Compound; Symmetry; Case; Method; Calculated band gap [eV]; observed
Sn4S7O; P1; -; DFT-HSE06; 2.64; -
BaBi2S4; Cmcm; on the lattice of SrBi2S4; DFT-HSE06; 1.46; -
niobium diphosphide; C2/m; uniaxial strain ε = +2.4% along [010]; AM05; 0.00; -
Li3TaSSe3; R3m; -; DD-r2SCANH; 4.96; -
TaCu2Al; P4mm; -; HSE03; 0.00; -
Li2BaGeSe2S2; Fmm2; -; EV93; 2.34; -
Cu2PS4; I-42m; -1.2% (001) biaxial strain; DFT-r2SCAN; 0.00; -
LiAgO2; Pmna; -; DFT-HSE06; 2.25; -
CZTS; I-42m; -; DFT-HSE06; 1.16; -
NaSbTe2; R-3m; -; evGW0@PBEsol; 1.24; NaSbTe2 (alloy, Fm-3m): band gap = 0.47 eV
PdP2O6; Pmna; -1.5% uniaxial strain along [100]; HLE17; 1.95; -
Pb2Zn2S3Te; R3m; -; DFT-HSE06; 0.56; -
anatase-type ZrO2; I41/amd; +1.2% biaxial strain in the (110) plane; MS-B86bl; 4.28; unstrained ZrO2 (phase not stated): band gap = 5.8 eV
L12 Ni3Fe; -; uniaxial strain ε = -2% along [110]; DFT-PBEsol; 0.00; -
GaAl7P8; P3m1; -; DFT (LDA); 1.60; -
V4CN; P-3m1; fixed Ta4CN cell; DFT-HSE06; 0.00; -